{"compound": "monoclinic Pb₂BeF₆", "space_group": "C2/c", "method": "DFT-HSE06", "theoretical least direct gap [eV]": 6.14, "density [g/cm³]": 6.76, "energy above competing phases [meV/atom]": 1}
{"compound": "hexagonal CsZnAs", "space_group": "P6₃/mmc", "method": "DFT-r2SCAN", "theoretical least direct gap [eV]": 0.76}
{"compound": "tetragonal Na₄SI₂", "space_group": "I4/mmm", "method": "HSEsol", "theoretical least direct gap [eV]": 3.75, "density [g/cm³]": 2.83}
{"compound": "rhombohedral Cr₃MoS₆", "space_group": "R3̄", "method": "DFT-r2SCAN", "theoretical least direct gap [eV]": 1.19}
{"compound": "Ga2HfCl6", "space_group": "Fm-3m", "method": "DFT-HSE06", "theoretical least direct gap [eV]": 4.83}
{"compound": "cubic CdZrF₆", "space_group": "Fm3̄m", "method": "DFT-r2SCAN", "theoretical least direct gap [eV]": 7.19}
{"compound": "Cs5Co2O7", "space_group": "Cmce", "method": "DFT-HSE06", "theoretical least direct gap [eV]": 2.81, "density [g/cm³]": 4.39}
{"compound": "tetragonal KLaPd₂O₄", "space_group": "P4/mmm", "method": "DFT-HSE06", "theoretical least direct gap [eV]": 1.82}
{"compound": "trigonal Rb₂GeF₆", "method": "DFT-HSE06", "theoretical least direct gap [eV]": 8.83}
{"compound": "hexagonal ThSnBr₆", "space_group": "P6̄", "method": "DFT-HSE06", "theoretical least direct gap [eV]": 3.75}
{"compound": "tetragonal RbNaS", "space_group": "P4/nmm", "method": "DFT-HSE06", "theoretical least direct gap [eV]": 3.44, "density [g/cm³]": 2.79, "energy above competing phases [meV/atom]": -26}
{"compound": "rhombohedral NH₄GeBr₃", "space_group": "R3m", "method": "r2SCAN+D4", "theoretical least direct gap [eV]": 1.39}
{"compound": "rhombohedral Ca₂YNbO₆", "space_group": "R3", "method": "r2SCANh", "theoretical least direct gap [eV]": 5.33, "density [g/cm³]": 4.44}
{"compound": "RhF6", "space_group": "R-3", "method": "DFT-r2SCAN", "theoretical least direct gap [eV]": 1.35}
{"compound": "B20 RuSi", "expt.": "band gap = 0.26 eV (electrical transport)", "method": "DFT-HSE06", "theoretical least direct gap [eV]": 0.83}
{"compound": "trigonal La₂Tc₃O₉", "space_group": "P3̄m1", "method": "DFT-r2SCAN", "theoretical least direct gap [eV]": 1.40}
{"compound": "Pb2P2Se6", "space_group": "P21/c", "method": "DFT-HSE06", "theoretical least direct gap [eV]": 2.50}
{"compound": "hexagonal Cs₃GaTe₃", "space_group": "P6̄2m", "method": "r2SCAN+rVV10", "theoretical least direct gap [eV]": 2.31}
{"compound": "TlY2Cl7", "space_group": "Cmmm", "expt.": "TlY2Cl7 (phase not stated): density = 3.77 g/cm³ (single crystal, 5% Ce-doped)", "method": "DFT-HSE06", "theoretical least direct gap [eV]": 5.14, "density [g/cm³]": 3.45, "energy above competing phases [meV/atom]": 17}
{"compound": "hexagonal NaBaAs", "space_group": "P6₃/mmc", "method": "DFT-HSE06", "theoretical least direct gap [eV]": 1.38, "density [g/cm³]": 4.30, "energy above competing phases [meV/atom]": 53}
{"compound": "orthorhombic AlOI", "space_group": "Pca2₁", "method": "DFT-HSE06", "theoretical least direct gap [eV]": 2.80}
{"compound": "rhombohedral ScCl₃", "space_group": "R3̄", "method": "DFT-HSE06", "theoretical least direct gap [eV]": 5.37}
{"compound": "hexagonal CaNiO₃", "space_group": "P6₃/mmc", "method": "DFT-r2SCAN", "theoretical least direct gap [eV]": 1.78}
{"compound": "monoclinic BiHgS₂Cl", "space_group": "C2/m", "method": "DFT (LDA)", "theoretical least direct gap [eV]": 1.61}
{"compound": "orthorhombic TlBi₂O₄Br", "space_group": "Amm2", "method": "r2SCANh", "theoretical least direct gap [eV]": 2.47, "density [g/cm³]": 8.59, "energy above competing phases [meV/atom]": 102}
{"compound": "monoclinic K₂ZnGeTe₄", "space_group": "C2", "method": "DFT-HSE06", "theoretical least direct gap [eV]": 2.07}
{"compound": "hexagonal CdWCl₆", "space_group": "P6̄m2", "method": "DFT-HSE06", "theoretical least direct gap [eV]": 1.81}
{"compound": "rhombohedral MnRuO₃", "space_group": "R3̄", "method": "DFT-HSE06", "theoretical least direct gap [eV]": 1.18, "density [g/cm³]": 6.17}
{"compound": "rhombohedral CsTaF₆", "space_group": "R3̄", "method": "DFT-HSE06", "theoretical least direct gap [eV]": 8.73}
{"compound": "monoclinic TlRh₅S₈", "space_group": "C2/m", "method": "DFT-HSE06", "theoretical least direct gap [eV]": 1.20}
{"compound": "LiCoO2", "space_group": "Fd-3m", "method": "DFT-HSE06", "theoretical least direct gap [eV]": 4.36}
{"compound": "monoclinic Tl₄Ge₃Te₈", "space_group": "C2", "method": "DFT-HSE06", "theoretical least direct gap [eV]": 0.69}